Computed values

With PET-OMat-S (machine-learned potential), we obtain for HfScNb2 [Cmm2] a highest Γ-point phonon frequency of the simulation cell of 198.7 cm⁻¹.
Calculations on Sn3Se [Pmm2] with PBEsol yield a N(E) within ~0.4 eV of E_F of 0.448 states/eV per atom.
Calculations on V4AlInC2 [P-6m2] (superlattice with 1/1 periodicity) with PBEsol yield a formation energy of -0.50 eV per atom.
Calculations on Sr2In2Sn3 [C2/m] with PBEsol yield a V/N of 29.3 Å³/atom.
Calculations on CoNiCuAl3 [Pmma] (superlattice with 2/2 periodicity) with SOGGA yield a N(E) within ~0.4 eV of E_F of 0.407 states/eV per atom, a spin polarization near the Fermi level of 0.98 % and a largest atomic spin magnetic moment of 0.192 μ_B.
With r2SCAN, we obtain for Fe6AlGa [P4/mmm] (superlattice with 1/1 periodicity) a total magnetic moment per atom of 1.76 Bohr magnetons per atom.
Calculations on Eu2HFCl2 [P-4m2] (superlattice with 1/1 periodicity) with HSEsol yield a total magnetic moment per atom of 2.33 Bohr magnetons per atom.
With r2SCAN-L, we obtain for NpGa2 [P6/mmm] a N(E) within ~0.4 eV of E_F of 1.098 states/eV per atom, a spin polarization near the Fermi level of 36.32 % and a largest atomic spin magnetic moment of 3.870 μ_B.
With LDA, we obtain for Hf6CN [P312] a N(E) within ~0.4 eV of E_F of 0.720 states/eV per atom.
With PBEsol, we obtain for Hf2GaC [R3m] a N(E) within ~0.4 eV of E_F of 0.352 states/eV per atom.
With PBEsol, we obtain for UCo4Sn [F-43m] a V/N of 13.4 Å³/atom.
With SCAN, we obtain for Pb2H2O2ClBr [P3m1] a V/N of 19.0 Å³/atom.
With EAM (force field), we obtain for AgAu [Pmma] (1 + 1 superlattice) a compression modulus of 132 GPa.
In the lab, PtSi (Pnma) shows a band gap of 0 eV (B31, a metal, no gap). With HSE06, we obtain for MnP-type PtSi a computed energy gap of 0.00 eV.
With PET-OMat-S (machine-learned potential), we obtain for MoWCr2Ni2 [Imm2] (superlattice with 1/1 periodicity) a Hill shear modulus of 100.7 GPa, an aggregate Young's modulus Y (VRH) of 265.2 GPa, a highest Γ-point phonon frequency of the simulation cell of 396.2 cm⁻¹, an isotropic Poisson ratio (VRH) of 0.317, an isotropic aggregate V_P of 5.846 km/s and a transverse sound velocity v_t of the polycrystalline aggregate of 3.025 km/s.
Calculations on AlGaTeSSe [Cc] (superlattice with 1/1 periodicity) with HSE06 yield an average bond length from Al to its 4 closest atoms of 2.397 Å and an average bond length from Ga to its 4 closest atoms of 2.510 Å.
Experimentally, LaC2 (I4/mmm) has a volume of 16.95 Å³/atom (diffraction). Calculations on tetragonal LaC2 [I4/mmm] with r2SCAN-L yield a V/N of 16.9 Å³/atom.
With r2SCAN, we obtain for Gd2VAsO8 [Pmma] (superlattice with 2/2 periodicity) (remark: doubtful) a hole effective mass m_h* harmonically averaged over directions of 2.054 m₀.
With PBEsol, we obtain for cristobalite-type GeO2 [P4_12_12] a hole effective mass m_h* harmonically averaged over directions of 2.705 m₀.
Measurements on CuAlSe2 (I-42d) find a band gap of 2.67 eV (direct). With r2SCAN, we obtain for chalcopyrite CuAlSe2 a computed energy gap of 1.52 eV.
With PBEsol, we obtain for Ta5Cu [P4/mmm] a V/N of 16.6 Å³/atom.
With r2SCAN+rVV10, we obtain for HfRu2Cu [P4/mmm] (remark: doubtful: it includes the strain energy of another functional's geometry) a formation energy of -0.23 eV per atom.
With r2SCAN, we obtain for NbMoW6 [Pmmn] (2 + 2 superlattice) a formation energy of -0.03 eV per atom.
With r2SCAN, we obtain for Ca2Ni3CuSiGe [P3m1] (superlattice with 2/2 periodicity) a formation energy of -0.45 eV per atom.
With PET-MAD-S 1.6 (machine-learned potential), we obtain for Mg3ZnSeSTe2 [Pmm2] (superlattice with 1/1 periodicity) a V/N of 27.7 Å³/atom.
Calculations on Ba2MoWO8 [P2/c] (superlattice with 2/2 periodicity) with LDA (remark: doubtful: it includes the strain energy of another functional's geometry) yield a formation energy of -2.94 eV per atom.
With PET-MAD-S 1.6 (machine-learned potential), we obtain for ZrSnO4 [Pmmn] (superlattice with 2/2 periodicity) a V/N of 11.4 Å³/atom.
With MS0, we obtain for an atomically thin sheet of Mg2Ga2S5 (2L, θ = 0°, S aligned over a deeper S atom) an ionization potential of 5.77 eV.
Calculations on Cs2MnCdBr6 [P-6m2] (2 + 2 superlattice) with DD-r2SCANH (remark: not the ground state) yield a total magnetic moment per atom of 0.50 Bohr magnetons per atom.
Calculations on CsKNb2N4 [F-43m] with r2SCAN yield a V/N of 21.8 Å³/atom.
Calculations on Li2TaNbFe2Sn2 [P-4m2] (superlattice with 1/1 periodicity) with HSE06 yield a computed energy gap of 1.25 eV.
Calculations on FeCo2Zn [Fm-3m] with r2SCAN yield a N(E) within ~0.4 eV of E_F of 0.771 states/eV per atom, a spin polarization near the Fermi level of -58.95 %, a largest atomic spin magnetic moment of 2.887 μ_B and an orbital magnetic moment of the most magnetic element of 0.039 μ_B.